[evGW0@r2SCAN] InSiTe3 [P-31m], Sn dopant on a Si site, substitution level 1/6: calculated largest energy gap near the Fermi level = 0.965 eV, calculated E_LUMO − E_HOMO = 0.965 eV
[HSE06] Hg3Zn3S2Se4 [P3m1], neutral S vacancy (next to 4 Hg), 48-atom cell: calculated largest energy gap near the Fermi level = 1.103 eV, calculated E_LUMO − E_HOMO = 1.103 eV
[HSE06] Cd4MgS8Zn3 [Cm]: calculated largest energy gap near the Fermi level = 2.627 eV, calculated E_LUMO − E_HOMO = 2.627 eV
[PBEsol] Pb3S2Te3Zn2 [Cm], neutral Pb antisite on the Te site (site 3 of 3), simulation box of 30 atoms: calculated largest energy gap near the Fermi level = 0.536 eV, calculated E_LUMO − E_HOMO = 0.536 eV
[PBEsol+D3] Te [P3_121]: calculated largest energy gap near the Fermi level = 0.263 eV, calculated E_LUMO − E_HOMO = 0.263 eV [measured: band gap = 0.32 eV (trigonal, quoted from earlier literature)]
[M06-HF] MgS3Te3Zn5 [P3m1]: calculated largest energy gap near the Fermi level = 6.310 eV, calculated E_LUMO − E_HOMO = 6.310 eV
[rev-vdW-DF2] NaCN4H3O [Pmma]: calculated largest energy gap near the Fermi level = 4.641 eV, calculated E_LUMO − E_HOMO = 4.641 eV
[LDA] InSbSe3, neutral Sb antisite on the In site in a sheet, simulation box of 35 atoms: calculated largest energy gap near the Fermi level = 0.789 eV, calculated E_LUMO − E_HOMO = 0.789 eV
[vdW-DF-C09] CaO3Se [P2_1/c], H dopant on an O site (site 2 of 3), substitution level 1/24: calculated largest energy gap near the Fermi level = 2.106 eV, calculated E_LUMO − E_HOMO = 0.539 eV
[HSE06] Al2InNP2 [Imm2], neutral vacancy on the In sublattice, simulation box of 30 atoms: calculated largest energy gap near the Fermi level = 1.145 eV, calculated E_LUMO − E_HOMO = 0.511 eV, total magnetic moment per cell = 1 Bohr magnetons, maximum atom-resolved spin moment = 0.351 Bohr magnetons
[HSE06] LaVO3 [Pnma], Cl substituting for O (5-fold site), 1 in 24 (remark: not the ground state): calculated largest energy gap near the Fermi level = 1.637 eV, calculated E_LUMO − E_HOMO = 1.637 eV, total magnetic moment per cell = 17 Bohr magnetons, maximum atom-resolved spin moment = 2.136 Bohr magnetons [measured: undoped LaVO3 (Pnma): optical gap = 1.0 eV (indirect absorption edge, approximate)]
[HSE06@PBE] MgCdZn2O4 [Amm2]: calculated largest energy gap near the Fermi level = 2.275 eV, calculated E_LUMO − E_HOMO = 2.275 eV
[EV93] F11Hf2NaV [C2/m]: calculated largest energy gap near the Fermi level = 5.172 eV, calculated E_LUMO − E_HOMO = 2.059 eV
[HSE06] Br6CsIn2Y [R3], S dopant on a Br site (site 1 of 2), substitution level 1/18: calculated largest energy gap near the Fermi level = 1.878 eV, calculated E_LUMO − E_HOMO = 0.794 eV, total magnetic moment per cell = 1 Bohr magnetons, maximum atom-resolved spin moment = 0.251 Bohr magnetons
[SOGGA11-X] LaOSbZn [R-3m]: calculated largest energy gap near the Fermi level = 2.253 eV, calculated E_LUMO − E_HOMO = 2.253 eV
[HSE06] In2S5 [Cc], neutral S interstitial, 28-atom cell (remark: doubtful: this method may have relaxed the cell to another structure than the given one): calculated largest energy gap near the Fermi level = 2.037 eV, calculated E_LUMO − E_HOMO = 2.037 eV